[DFT (PBEsol)] GePt2SiTi2 (R3m), +2% biaxial strain in the (11-20) plane: calculated band gap = 0.7 eV
[DFT (LDA)] Sb3ScSeTe2 (R3m): calculated band gap = 0.0 eV
[GW (G0W0@PBE)] lanthanum niobate (LaNbO4) (P-4m2): calculated band gap = 2.3 eV; vs observed: LaNbO4 (C2/c): optical gap 4.35 eV (from a fit that allows for excitons, at an unstated temperature, by diffuse reflectance, on a powder)
[DFT (LDA)] CNTi2 (P-3m1), +1.5% uniaxial strain along [0001]: calculated band gap = 0.0 eV
[PW91] HfIn2Si2Ta (P-3m1): calculated band gap = 0.0 eV
[DFT (PBEsol)] Ga2AlAs3 (Cc): calculated band gap = 0.9 eV
[hybrid DFT (HSE06)] NbO4V (Pmma), +3% uniaxial strain along [010]: calculated band gap = 0.0 eV
[DFT (LDA)] GaAl5N6 (P3m1): calculated band gap = 3.5 eV
[optB88-vdW] HfS7SeZr3 (P3m1), at 4.5 GPa: calculated band gap = 0.2 eV
[GLLB-SC] KSrCO3F (P-6m2), +2% biaxial strain in the (0001) plane, other dimensions held: calculated band gap = 8.6 eV; vs observed: unstrained KSrCO3F (P-6m2): optical gap 6.36 eV (single crystal, UV transmission cut-off wavelength)
[HSEsol] tetragonal PTO (P4mm), +2.4% biaxial strain in the (001) plane, other dimensions held: calculated band gap = 2.9 eV
[PW91] BSi2Ti6 (P-62m), +1.5% shear strain between [1-100] and [0001]: calculated band gap = 0.0 eV
[DFT (PBE)] rutile titania, +3% biaxial strain in the (001) plane: calculated band gap = 2.0 eV; vs observed: unstrained TiO2 (rutile, P42/mnm): band gap 3.0 eV (bulk)
[DFT (PBEsol)] Bi2HfSb2Sr (Aem2), -1.5% biaxial strain in the (100) plane: calculated band gap = 0.0 eV
[HSE06@PBE] Al2BaO6Zr (P4/mmm), at 10 GPa: calculated band gap = 3.6 eV
[DFT (LDA)] K2Te (Fm-3m), at 4 GPa: calculated band gap = 2.3 eV
[PBE0@PBE] Ruddlesden-Popper Ba2SnO4 (I4/mmm), -1.5% biaxial strain in the (110) plane: calculated band gap = 5.3 eV
[hybrid DFT (HSE06)] CaCdO4Zn2 (Amm2), +3% biaxial strain in the (010) plane, other dimensions held: calculated band gap = 2.2 eV
[optB88-vdW] InTh2 (I4/mcm): calculated band gap = 0.0 eV
[DFT (LDA)] Ge2Sc2Se5 (P-3m1): calculated band gap = 0.6 eV
[DFT (PBE)] Li4TeO5 (P-1): calculated band gap = 3.0 eV
[DFT (r2SCAN)] GaInNSb (R3m): calculated band gap = 0.0 eV
[DFT (r2SCAN)] AlSb2Sc (P4/mmm): calculated band gap = 0.0 eV
[DFT (PBEsol)] Ge2Ni3PtSi2 (Pm), +1% uniaxial strain along [010], other dimensions held: calculated band gap = 0.0 eV